Simulation summary

compound & space group & case & functional & remark & highest optical phonon frequency at Γ [1/cm] & experiment \\
\hline
YRu2Ge2 & I4/mmm & on the lattice of CaRu2Ge2 & MACE-MPA-0 (machine-learned potential) & without LO-TO splitting & 255 & - \\
hexagonal calcium nitride & P6$_3$/mmc, no. 194 & - & r2SCAN meta-GGA & without LO-TO splitting & 523 & - \\
NiAgAl & Cmcm & - & PET-OMat-S (machine-learned potential) & doubtful: this method may have relaxed the cell to another structure than the given one; without LO-TO splitting & 318 & - \\
tetragonal Ag$_2$BrI & P4$_2$cm, no. 101 & - & r2SCAN+D3(BJ) & without LO-TO splitting & 244 & - \\
tetragonal LaCo$_2$B$_2$ & I4/mmm, no. 139 & - & DFT (PBEsol) & without LO-TO splitting & 613 & - \\
trigonal MgCd$_2$O$_3$ & P$\bar{3}$m1, no. 164 & - & r2SCAN meta-GGA & without LO-TO splitting & 522 & - \\
CoPt3 & C2/m & +2.4% biaxial strain in the (001) plane & MEAM (force field) & without LO-TO splitting & 263 & - \\
β-copper(I) iodide & P$\bar{3}$m1, no. 164 & - & PBEsol+D3(BJ) & without LO-TO splitting & 183 & CuI (F-43m): highest zone-centre phonon 133 cm⁻¹ (single crystal, 80 K, Raman) \\
AsCl2Br & P1 & at 2 GPa & r2SCAN+D3(BJ) & without LO-TO splitting & 349 & - \\
PbTe2 & I4/mcm & +2.25% shear strain between [110] and [001] & HSE06 hybrid DFT & without LO-TO splitting & 186 & - \\
δ-Pd$_2$Al$_3$ & - & - & MACE-MPA-0 (machine-learned potential) & without LO-TO splitting & 314 & - \\
InAl3BP5 & R3m & - & PET-OMat-S (machine-learned potential) & without LO-TO splitting & 701 & - \\
tetragonal PtPdSi$_4$ & P4/mmm, no. 123 & at 15 GPa & MACE-MPA-0 (machine-learned potential) & doubtful: it relaxed to a cell whose proportions differ from the given one's by over 8%; without LO-TO splitting & 343 & - \\
orthorhombic Ti$_2$HfN$_3$ & Immm, no. 71 & - & DFT (PBEsol) & without LO-TO splitting & 590 & - \\
tetragonal CaLa$_2$Zn & P4/mmm, no. 123 & +1.6% biaxial strain in the (100) plane & DFT (PBEsol) & without LO-TO splitting & 138 & - \\
monoclinic TiSnSe$_4$ & C2/m, no. 12 & -1.2% biaxial strain in the (100) plane & DFT-LDA & without LO-TO splitting & 277 & - \\
tetragonal Zr$_3$Sc$_2$Zn & P4/mmm, no. 123 & - & HSE06 hybrid DFT & without LO-TO splitting & 191 & - \\
Al5BN6 & P31m & +2% uniaxial strain along [0001] & r2SCAN meta-GGA & without LO-TO splitting & 811 & - \\
CaRhNi & Imma & - & DFT (PBEsol) & without LO-TO splitting & 265 & - \\
tetragonal Ba$_2$Sr$_2$P$_2$O & I4/mmm, no. 139 & +1% biaxial strain in the (001) plane & HSE06 hybrid DFT & without LO-TO splitting & 318 & - \\
tetragonal WNb$_2$Al & P4/mmm, no. 123 & - & HSE06 hybrid DFT & without LO-TO splitting & 311 & - \\
Ca2AgIn & Fm-3m & - & HSE06 hybrid DFT & without LO-TO splitting & 182 & - \\
tetragonal Mg$_2$SnGeN$_4$ & I$\bar{4}$, no. 82 & - & PET-MAD-S 1.6 (machine-learned potential) & without LO-TO splitting & 703 & - \\
Nb2Hf2GeSi & P4mm & - & DFT (PBEsol) & without LO-TO splitting & 374 & - \\
rhombohedral Al$_3$B$_2$As$_4$Sb & R3m, no. 160 & - & r2SCAN meta-GGA & without LO-TO splitting & 648 & - \\
monoclinic Y$_4$InGaN$_6$ & P2/m, no. 10 & - & PET-OMat-S (machine-learned potential) & without LO-TO splitting & 564 & - \\
tetragonal InScCu$_2$O$_2$Te$_2$ & P4mm, no. 99 & - & HSE06 hybrid DFT & without LO-TO splitting & 502 & - \\
tetragonal Ba$_2$Li & I4/mcm, no. 140 & - & DFT (PBEsol) & without LO-TO splitting & 214 & - \\
tetragonal Mn$_2$AlSi & P4/mmm, no. 123 & - & DFT (PBEsol) & without LO-TO splitting & 359 & - \\
tetragonal LaCuAl$_6$ & P4/mmm, no. 123 & - & DFT (PBEsol) & without LO-TO splitting & 433 & - \\
tetragonal LaTi$_2$Mn$_3$ & P4/mmm, no. 123 & - & DFT (PBEsol) & without LO-TO splitting & 245 & - \\
orthorhombic TiAuZnGa & Pmmm, no. 47 & - & SG4 & without LO-TO splitting & 271 & - \\